Computed values

Compound  Symmetry  System  Method  Remark  ω_max(Γ) [cm-1]  experimental value
KLaSn2O6  P4/mmm  -  MACE-MPA-0 (machine-learned potential)  without LO-TO splitting  704  -
rock-salt lead sulphide  -  +0.5% (001) biaxial strain  PET-OMat-S (machine-learned potential)  without LO-TO splitting  44  unstrained PbS (Fm-3m): highest zone-centre phonon = 65 cm⁻¹ (at 300 K)
Cu2GeO2  C2/c  -  MACE-MPA-0 (machine-learned potential)  without LO-TO splitting  528  -
BaSrZr2O6  Fm-3m  -  rigid-ion Morse (force field)  without LO-TO splitting  954  -
CuZnO2  P3m1  -  PBEsol  without LO-TO splitting  486  -
Ca6SnGeO2  P4/mmm  -  LDA  without LO-TO splitting  385  -
ZrGe2SiO8  Cmm2  -  PET-OMat-S (machine-learned potential)  without LO-TO splitting  822  -
InGa4AlN6  Cm  -  GFN1-xTB (tight binding)  without LO-TO splitting  503  -
c-titanium(IV) sulfide  -  +0.75% (001) biaxial strain  PBE  without LO-TO splitting  365  -
Sr2ZrRuO6  P4/mmm  -  SevenNet-0 (machine-learned potential)  without LO-TO splitting  688  -
Nb8Al2C3N3  P-3m1  -  MACE-MPA-0 (machine-learned potential)  without LO-TO splitting  528  -
Hf2ZrS6  P-3m1  uniaxial strain ∥ [1-100]: +1.5%  PBE+D3(BJ)  without LO-TO splitting  342  -
D022 tantalum trialuminide  -  -  PBEsol  without LO-TO splitting  361  -
CdZn3S2Se2  P3m1  -2.4% (0001) biaxial strain  PBE  without LO-TO splitting  311  -
GaAl3N4  Pmm2  -  PBE  without LO-TO splitting  731  -
Al3AsSb2  Imm2  +0.8% biaxial strain in the (001) plane  LDA  without LO-TO splitting  344  -